Calculated properties

| crystal | space group | measured | theory | calculated min. direct gap [eV] |
|---|---|---|---|---|
| Ta2O5 | Cmmm | Ta2O5 (Amm2): band gap = 4.0 eV (powder, diffuse reflectance) | PW91 | 2.759 |
| CaCN2 | R-3m | - | HSE06@PBE | 5.521 |